Simulation summary

According to RPBE, a (1 0 -1) slab of NbCuTe2 in P21/m, No. 11 has an O adsorption energy (RPBE) of 0.017 eV, an OOH adsorption energy (RPBE) of 3.31 eV and a DFT-RPBE adsorption energy of atomic oxygen minus that of OOH of -3.29 eV. At the r2SCAN level, a (3 1 -1) slab of Ti2Hf2N3 in C2/m, No. 12 (remark: on (31−1), O next to Hf, H to Hf and Ti) shows a DFT-r2SCAN energy of side-by-side H2O dissociation products of -2.19 eV. At the r2SCAN level, Pd4Lu5Si6 in C2/m, No. 12 shows a D_calc of 9.06 g/cm^3, a decomposition energy ΔE_d (compound minus competing phases) of 58 meV per atom, a cohesive energy of the solid of 5.33 eV/atom and an electronic density of states at the Fermi level N(E_F) of 0.37 per eV per atom. At the DD-r2SCANH with spin-orbit coupling level, CdCa2Se3 in C2/c, No. 15 shows a DD-r2SCANH minimum direct gap minus fundamental gap of 0.00 eV. According to a hybrid's calculation of manganese's light (HSE06 ΔSCF on r2SCAN+U's structure, scaled to measurement), Zn2MgS3 in Cmc21, No. 36 (ion: Mn2+, site: Zn) has an emission energy E_em of Mn²⁺ of 2.15 eV. At the r2SCAN level, a (10-10) slab of Ga2MoTi3 in P-3m1, No. 164 shows a surface energy of 2.33 J m-2. According to r2SCAN, AuCu in Imma, No. 74 has a total magnetic moment per atom of 0.00 μB/atom. According to r2SCAN, the V_Hf[0] defect in HfPt2Si in Cmcm, No. 63 has a total magnetic moment change ΔM upon vacancy formation of 0.00 μ_B. According to G0W0 with spin-orbit coupling, SnZnSbP in Cc, No. 9 has a calculated VBM–CBM gap of 0.83 eV. According to r2SCAN, Cr3Al2B4 in Immm has a modulus of rigidity of 171 GPa and a modulus of elasticity of 403 GPa. According to r2SCAN+rVV10, La4Pt3Te in P63/mmc has a total magnetic moment per atom of 0.00 μB/atom. According to r2SCAN, ScMg2SbO6 in R3, No. 146 has a D_calc of 4.72 g/cm^3, a decomposition energy ΔE_d (compound minus competing phases) of -3 meV per atom and a cohesive energy of the solid of 5.44 eV/atom. At the r2SCAN level, Ta2NaN3 in P-3m1, No. 164 shows a D_calc of 10.29 g/cm^3, a decomposition energy ΔE_d (compound minus competing phases) of 96 meV per atom, a cohesive energy of the solid of 6.33 eV/atom and an electronic density of states at the Fermi level N(E_F) of 0.15 per eV per atom. According to r2SCAN, V3BiO9 in C2221, No. 20 has a D_calc of 4.22 g/cm^3, a decomposition energy ΔE_d (compound minus competing phases) of 45 meV per atom and a cohesive energy of the solid of 5.49 eV/atom. According to vdW-DF3-opt2, FeMo7S16 in P-6m2 has a D_calc of 4.87 g/cm^3, a decomposition energy ΔE_d (compound minus competing phases) of 83 meV per atom and an electronic density of states at the Fermi level N(E_F) of 0.12 per eV per atom. At the r2SCAN+D4 level, CdI2-type HfSe2 shows a total magnetic moment per atom of 0.00 μB/atom.